{"formula": "Ge5Si8C", "sg": "R3m", "case": "-3% biaxial strain in the (0001) plane, other dimensions held", "xc": "vdW-DF", "density of states N(E) averaged over approximately E_F ± 0.4 eV [states/eV per atom]": 0.067, "strain energy [meV per atom]": 23.05, "half-trace of the in-plane stress tensor (compression negative) [GPa]": -6.284}
{"formula": "FePb2C6As6", "sg": "P-31m", "xc": "mBEEF", "density of states N(E) averaged over approximately E_F ± 0.4 eV [states/eV per atom]": 0.444}
{"formula": "NbWMo2Si2Ge6", "sg": "Imm2", "xc": "DFT-PBEsol", "density of states N(E) averaged over approximately E_F ± 0.4 eV [states/eV per atom]": 0.298}
{"formula": "Hf3Sc3Rh4In6", "sg": "Amm2", "xc": "vdW-DF-C09", "density of states N(E) averaged over approximately E_F ± 0.4 eV [states/eV per atom]": 0.564}
{"formula": "Sc4Bi3Se", "sg": "Cmmm", "case": "P2/m order", "xc": "DFT-r2SCAN", "density of states N(E) averaged over approximately E_F ± 0.4 eV [states/eV per atom]": 0.397, "configurational energy (Cmmm ordering taken as zero) [meV per atom]": 0.000}
{"formula": "VMnFeGa", "sg": "P4_222", "xc": "DFT-r2SCAN", "remark": "doubtful: the cell isn't fully relaxed", "density of states N(E) averaged over approximately E_F ± 0.4 eV [states/eV per atom]": 0.718, "near-E_F spin polarization [%]": -25.55, "largest single-site spin moment (m_max) [Bohr magnetons]": 3.339, "configurational energy (F-43m ordering taken as zero) [meV per atom]": 16.69}
{"formula": "TiNb3S8", "sg": "P-3m1", "case": "-3% biaxial strain in the (0001) plane, other dimensions held", "xc": "rev-vdW-DF2", "density of states N(E) averaged over approximately E_F ± 0.4 eV [states/eV per atom]": 0.447, "strain energy [meV per atom]": 24.00, "half-trace of the in-plane stress tensor (compression negative) [GPa]": -6.749}
{"formula": "MnCu4In", "sg": "F-43m", "case": "spins tetrahedral", "lab value": "MnCu4In (P63mc): ordered moment = 4.5 μB (for Mn, at 22 K, by neutron diffraction)", "xc": "DFT (LDA)", "density of states N(E) averaged over approximately E_F ± 0.4 eV [states/eV per atom]": 0.503, "largest single-site spin moment (m_max) [Bohr magnetons]": 3.539}
{"formula": "MnWB", "sg": "P4/mbm", "case": "on the lattice of MoWB", "xc": "PBEsol+SOC", "density of states N(E) averaged over approximately E_F ± 0.4 eV [states/eV per atom]": 0.765, "largest single-site spin moment (m_max) [Bohr magnetons]": 1.665, "largest magnitude of the atomic orbital moment μ_L [Bohr magnetons]": 0.054}
{"formula": "Ta12RhAuSb2", "sg": "Pmm2", "case": "+1.6% biaxial strain in the (001) plane, other dimensions held", "xc": "DFT (LDA)", "density of states N(E) averaged over approximately E_F ± 0.4 eV [states/eV per atom]": 0.867}
{"formula": "Hf4FeGa", "sg": "P4/mcc", "xc": "MN15-L", "density of states N(E) averaged over approximately E_F ± 0.4 eV [states/eV per atom]": 0.993}
{"formula": "CoPt2Ni8", "sg": "C2/m", "case": "+1% biaxial strain in the (010) plane", "xc": "HISS", "density of states N(E) averaged over approximately E_F ± 0.4 eV [states/eV per atom]": 0.262, "near-E_F spin polarization [%]": -20.08, "largest single-site spin moment (m_max) [Bohr magnetons]": 2.033}
{"formula": "Hf2CoIn", "sg": "P4/mmm", "case": "spins alternating (110) planes", "xc": "PBEsol+SOC", "density of states N(E) averaged over approximately E_F ± 0.4 eV [states/eV per atom]": 0.979, "largest single-site spin moment (m_max) [Bohr magnetons]": 0.549, "largest magnitude of the atomic orbital moment μ_L [Bohr magnetons]": 0.057, "energy relative to the ferromagnetically initialized state [meV per Co atom]": -1.63}
{"formula": "La5Cd2Sn", "sg": "I4/mcm", "case": "-3.6% biaxial strain in the (001) plane, other dimensions held", "xc": "WC", "density of states N(E) averaged over approximately E_F ± 0.4 eV [states/eV per atom]": 1.298}
{"formula": "Mn3Ir13", "sg": "Amm2", "xc": "r²SCAN+rVV10", "remark": "not the ground state", "density of states N(E) averaged over approximately E_F ± 0.4 eV [states/eV per atom]": 0.872, "near-E_F spin polarization [%]": 13.99, "largest single-site spin moment (m_max) [Bohr magnetons]": 3.595}
{"formula": "Pd2AuIn", "sg": "P4_2/mmc", "xc": "DFT-r2SCAN", "density of states N(E) averaged over approximately E_F ± 0.4 eV [states/eV per atom]": 0.331}
{"formula": "Zr3Pd3Al2Ga", "sg": "Amm2", "case": "Amm2 order with 50% unlike pairs", "xc": "DFT (LDA)", "density of states N(E) averaged over approximately E_F ± 0.4 eV [states/eV per atom]": 0.532}
{"formula": "HT-TiPtGe", "sg": "Pnma", "xc": "TM", "remark": "doubtful: the average over energy may be far from the value at the Fermi level itself, and can even change the other way", "density of states N(E) averaged over approximately E_F ± 0.4 eV [states/eV per atom]": 0.448}
{"formula": "LaPdZn", "sg": "Pnma", "case": "-2% uniaxial strain along [001]", "xc": "DFT-HSE06", "density of states N(E) averaged over approximately E_F ± 0.4 eV [states/eV per atom]": 0.544, "strain energy [meV per atom]": 1.261, "axial stress under uniaxial loading (tensile positive) [GPa]": -0.567}
{"formula": "Mo5Ge3", "sg": "I4/mcm", "case": "+1.5% uniaxial strain along [001], other dimensions held", "xc": "DFT-HSE06", "density of states N(E) averaged over approximately E_F ± 0.4 eV [states/eV per atom]": 0.515}
{"formula": "ordered SnS0.25Se1.5Te0.25", "sg": "P3m1", "xc": "BEEF-vdW", "density of states N(E) averaged over approximately E_F ± 0.4 eV [states/eV per atom]": 0.158}
{"formula": "NbVN2", "sg": "P-6m2", "xc": "vdW-DF", "density of states N(E) averaged over approximately E_F ± 0.4 eV [states/eV per atom]": 0.236, "configurational energy (Imm2 ordering taken as zero) [meV per atom]": 16.98}
{"formula": "V3Mo3Sn2", "sg": "R-3", "xc": "HSE12", "density of states N(E) averaged over approximately E_F ± 0.4 eV [states/eV per atom]": 0.348}
{"formula": "HfIr2VO8", "sg": "C222", "xc": "DFT-r2SCAN", "density of states N(E) averaged over approximately E_F ± 0.4 eV [states/eV per atom]": 0.443}
{"formula": "BaCr4InO7", "sg": "F-43m", "xc": "DFT-PBEsol", "density of states N(E) averaged over approximately E_F ± 0.4 eV [states/eV per atom]": 0.539, "near-E_F spin polarization [%]": 76.71, "largest single-site spin moment (m_max) [Bohr magnetons]": 2.330}
{"formula": "MgSc5Ni3Ag3", "sg": "Imm2", "xc": "DFT-HSE06", "density of states N(E) averaged over approximately E_F ± 0.4 eV [states/eV per atom]": 0.521}
{"formula": "Ti2FeAuCo2Al2", "sg": "P-4m2", "case": "+1.5% biaxial strain in the (001) plane", "xc": "DFT-PBEsol", "density of states N(E) averaged over approximately E_F ± 0.4 eV [states/eV per atom]": 0.639, "largest single-site spin moment (m_max) [Bohr magnetons]": 1.043, "strain energy [meV per atom]": 4.098, "half-trace of the in-plane stress tensor (compression negative) [GPa]": 2.983}
{"formula": "Sc2BiSb", "sg": "P6_3/mmc", "xc": "r²SCAN-L", "density of states N(E) averaged over approximately E_F ± 0.4 eV [states/eV per atom]": 0.256}
{"formula": "Au9In3Bi2Sb", "sg": "R3", "case": "at 2 GPa", "xc": "MN15-L", "density of states N(E) averaged over approximately E_F ± 0.4 eV [states/eV per atom]": 0.322}
{"formula": "Y2Co2O5", "sg": "P42/m", "xc": "optB88-vdW", "density of states N(E) averaged over approximately E_F ± 0.4 eV [states/eV per atom]": 0.507, "near-E_F spin polarization [%]": -84.34, "largest single-site spin moment (m_max) [Bohr magnetons]": 0.937}
{"formula": "Pd6MnNiS8", "sg": "P2/m", "xc": "DFT-PBEsol", "density of states N(E) averaged over approximately E_F ± 0.4 eV [states/eV per atom]": 0.296, "near-E_F spin polarization [%]": -33.10, "largest single-site spin moment (m_max) [Bohr magnetons]": 3.525}
{"formula": "CuMoF6", "sg": "P6_3/mmc", "xc": "DFT-PBEsol", "density of states N(E) averaged over approximately E_F ± 0.4 eV [states/eV per atom]": 0.501, "near-E_F spin polarization [%]": 70.31, "largest single-site spin moment (m_max) [Bohr magnetons]": 0.747}